When Cd3HgZnTe5 (Cm) is calculated with PET-OMAD-S+D3(BJ) (machine-learned potential), the bulk modulus B0 is 47 GPa.

We ran DFT (PBEsol) on the (11-20) surface of MgZn2O3 (P3m1) (9.7 Å film) and found that its EA is 4.06 eV.

When the (0 1 0) surface of WSiGe (Pmmn, no. 59) (film 8.1 angstroms in thickness) is calculated with DFT (r2SCAN), the γ_surf is 2.02 J/m^2.

We ran revPBE+D3(BJ) on AlIn2GaN4 (Cm, no. 8) (remark: doubtful: it includes the strain energy of another functional's geometry) and found that its ΔE_mix vs. Pm In3GaN4 and Pm Al3GaN4 is 40.94 meV per atom.

We ran DFT (PBE) on a freestanding sheet of Janus PtSSe (thickness 1 layer) and found that its computed band gap is 1.54 eV.

When ordered CdS0.5Te0.5 (R3m, no. 160) is calculated with hybrid DFT (HSE06), the computed widest DOS gap near the Fermi level EF is 1.026 eV and the computed ε(lowest unoccupied) − ε(highest occupied) is 1.026 eV.

When a freestanding sheet of epsilon-indium(II) selenide (3 layers thick) is calculated with hybrid DFT (HSE06), the IP is 5.86 eV.

When a sheet of W3MoS6Se2 (Cm) (1 layer) is calculated with PBE+D3(BJ), the conduction-band effective mass is 0.52 m₀.

We ran DFT (LDA) on Sc6VTe2 (P-62m, no. 189) and found that its volume is 21.1 Å³/atom.

We ran GLLB-SC on a freestanding sheet of bismuth tellurium iodide (BiTeI) (P3m1, no. 156) (3 layers thick) and found that its computed band gap is 1.79 eV. Measurements on bulk BiTeI (trigonal polar layered, P3m1) find a band gap of 0.36 eV (optical spectroscopy).

We ran DFT (PBE) on the (0 1 0) surface of TaW (Cmmm, no. 65) (film 18.5 angstroms in thickness) and found that its mean nearest-neighbour (NN) spacing is 2.773 Å, its film thickness measured between the outermost atomic centers is 16.17 Å and its shortest interatomic distance d_min is 2.703 Å.

We ran DFT (PBE) on a Se_Mg⁰ center in MgZn2S2Se (P3m1, no. 156) (biaxial ε∥ = +1.5%, (0001) plane in the ordered lattice's basis, cell size 24 atoms, μi at pure-element values) and found that its energy of formation is 4.50 eV.

When the (110) surface of MoGeSi (I4mm) (9.3 Å film) is calculated with revPBE (remark: doubtful: it includes the strain energy of another functional's geometry), the γ_surf is 1.79 J/m^2.

We ran MS2 on a sheet of Pt2Pd2Se4Te3S (remark: doubtful) and found that its EA is 3.80 eV.

When a Si_Al center in IrCuAl2 (Pmmm, no. 47) (12.5% Si doping, -3% biaxial strain in the (100) plane) is calculated with PW91, the near-Fermi-level density of states (DOS, window half-width ≈ 0.4 eV) is 0.344 states/eV per atom.

We ran hybrid DFT (HSE06) on an As_Al⁰ center (site 1 of 4) in Ga3Al4PAs6 (Cm, no. 8) (42 atoms per supercell) and found that its computed widest DOS gap near the Fermi level EF is 0.691 eV, its computed ε(lowest unoccupied) − ε(highest occupied) is 0.346 eV, its net magnetic moment of the simulation cell (spin only) is 0.000 μ_B and its maximum spin magnetic moment on a single atom is 0.000 μ_B.

We ran HSE06@PBE on SrMgSe2 (R-3m, no. 166) (-1.5% in-plane biaxial strain, (0001)-oriented (pseudocubic {111})) and found that its computed widest DOS gap near the Fermi level EF is 3.364 eV and its computed ε(lowest unoccupied) − ε(highest occupied) is 3.364 eV.

When CeFeNiSi (Cmcm) is calculated with DFT (PBE), the ΔEf is -0.56 eV per atom.

When the (110) surface of zinc-blende GaAs (F-43m) (16.3 Å film) is calculated with PBEsol+D3(BJ)+SOC, the IP is 4.89 eV. In the lab, it shows an ionisation energy of 5.4 eV (single crystal, (110) face, cleaved surface, photoelectric yield spectra).

When the (1 1 0) surface of LaSO (Cmce, no. 64) (film 8.1 angstroms in thickness) is calculated with DFT (LDA), the EA is 1.85 eV.

We ran PET-OMAD-S (machine-learned potential) on In4AlAs2P2Sb (C2) and found that its G_Hill is 27.33 GPa, its Young's modulus (Voigt–Reuss–Hill average) is 70.78 GPa, its highest zone-center phonon frequency of the computed cell is 393.4 cm-1 and its ΔE_mix vs. I-4 In4AlP4Sb and I-4 In4AlAs4Sb is 0.476 meV per atom.

We ran BLYP on the (0 0 1) surface of cadmium monoxide (CdO) (Fm-3m, no. 225) (film 11.8 angstroms in thickness) (remark: doubtful: it includes the strain energy of another functional's geometry) and found that its γ_surf is 0.27 J/m^2. When CdO (Fm-3m) is measured, the mean surface energy is 0.5 J/m² (rough surface enthalpy from heat of dissolution of powder, heat of solution calorimetry).

We ran PBE+D3(BJ) on a Cl_S center (site 6 of 7) in ordered GeS1.4Se0.6 (P3m1, no. 156) (doped with 3.57% chlorine) and found that its lattice parameter a is 3.471 Å, its c-axis lattice parameter is 29.29 Å, its mean dopant-site bond length (CN = 3) is 2.624 Å and its ΔV/V (per-atom volumes) is 0.688 %.

When boron antimonide (BSb) (F-43m, no. 216) is calculated with DFT (PBE), the volume is 18.4 Å³/atom.

We ran HSE06@PBE on the (1 1 0) surface of zinc-blende Si0.5Ge0.5 (F-43m, no. 216) (21.5 Å thick hydrogen-passivated film) and found that its IP is 4.79 eV.

When a Ge_i⁰ center in β-trigermanium tetranitride (28 atoms per supercell) is calculated with hybrid DFT (HSE06) (remark: doubtful: the moment doesn't fit the electron count, so bands are partly filled on this k-mesh), the computed widest DOS gap near the Fermi level EF is 2.069 eV, the computed ε(lowest unoccupied) − ε(highest occupied) is 0.000 eV, the net magnetic moment of the simulation cell (spin only) is 1 μ_B and the maximum spin magnetic moment on a single atom is 0.372 μ_B.

When a (110) thin film of LaCu2In (roughly 7 Å in thickness, outermost In sites occupied by Sc) is calculated with revPBE, the near-Fermi-level density of states (DOS, window half-width ≈ 0.2 eV) is 1.075 states/eV per atom.

When a freestanding sheet of ZrTiSeS5 (Pm, no. 6) (thickness 1 layer) is calculated with DFT (r2SCAN), the computed minimum vertical band gap is 0.927 eV.

We ran DFT (PBEsol) on a (111) thin film of PdAu3 (thickness: approx. 9 Å) (remark: doubtful) and found that its near-Fermi-level density of states (DOS, window half-width ≈ 0.2 eV) is 0.402 states/eV per atom.

When a freestanding sheet of ordered Sb2Se1.5Te1.5 (C2/m, no. 12) (thickness 1 layer) is calculated with HSE06+D3(BJ), the EA is 4.46 eV.

We ran SevenNet-l3i5 (machine-learned potential) on ilmenite cadmium metatitanate (R-3, no. 148) and found that its volume is 12.3 Å³/atom. As measured, it has a volume of 11.85 Å³/atom (diffraction).

When NaScSTe (R3m) is calculated with DFT (LDA), the bulk modulus B0 is 48 GPa.